1. La2Rh (R-3m), (0001) biaxial strain, ε = -1.6%: HSE atomic volume 32.6 Å³ per atom
2. Zr6PtSb2 (P-62m), (11-20) biaxial strain, ε = +1.2%: GGA-PBEsol atomic volume 21.6 Å³ per atom
3. ZnAlAsS (R3m), (0001) biaxial strain, ε = -1.2%: WC atomic volume 21.1 Å³ per atom
4. SrAgCuGe2 (I-4m2): rMS-RPBEl atomic volume 20.3 Å³ per atom
5. Sr2AgAl (C2): GGA-PBEsol atomic volume 31.5 Å³ per atom
6. In2AlNSb2 (P3m1): r²SCAN atomic volume 26.0 Å³ per atom
7. ScAuO2 (R-3m), +1% biaxial strain in the (0001) plane: GGA-PBEsol atomic volume 13.7 Å³ per atom
8. Hg2SeTe (R3m): Stillinger-Weber (force field) atomic volume 30.8 Å³ per atom
9. Mo2Si3C5 (R3m): GGA-PBEsol atomic volume 11.2 Å³ per atom
10. NaLiAl2Te4 (I-4): HSE atomic volume 32.3 Å³ per atom
11. Si2CGe (Fmm2): DFT-LDA atomic volume 15.8 Å³ per atom
12. Ba2EuCaMg2 (I4/mmm): MACE-MPA-0 (machine-learned potential) (remark: not the ground state) atomic volume 41.8 Å³ per atom
13. BiO2 (bismuth dioxide) (C2/c), +2% [001] uniaxial strain: TM atomic volume 14.3 Å³ per atom; vs expt.: unstrained BiO2 (C2/c): volume = 13.98 Å³/atom (diffraction)
14. Ba4TeSeH4 (Cmmm): SevenNet-0 (machine-learned potential) atomic volume 26.8 Å³ per atom
15. ScIn2AlN4 (R3m): rev-vdW-DF2 atomic volume 11.3 Å³ per atom
16. Cs2RbMg3H9 (R-3m): SevenNet-0 (machine-learned potential) atomic volume 16.4 Å³ per atom
17. chalcopyrite CdSnAs2 (I-42d), -1% biaxial strain in the (100) plane: GGA-PBEsol atomic volume 27.7 Å³ per atom
18. SrMgAu2Sn2 (P-3m1): r²SCAN atomic volume 24.1 Å³ per atom
19. MgHg4Se5 (R3m): rev-vdW-DF2 atomic volume 30.0 Å³ per atom
20. Mo2C (P-3m1): OFR2 atomic volume 12.4 Å³ per atom
21. ScAgSe2 (R3m), +1.5% uniaxial strain along [0001]: MS-B86bl atomic volume 24.3 Å³ per atom
22. LiScTe2 (R-3m): PET-MAD-S 1.6 (machine-learned potential) atomic volume 26.0 Å³ per atom
23. Ga3GeCN3 (Pm), under 3 GPa: r2SCAN+D3(BJ)-ATM atomic volume 11.3 Å³ per atom
24. Cr2Ru (Fd-3m): MACE-MPA-0 (machine-learned potential) atomic volume 12.5 Å³ per atom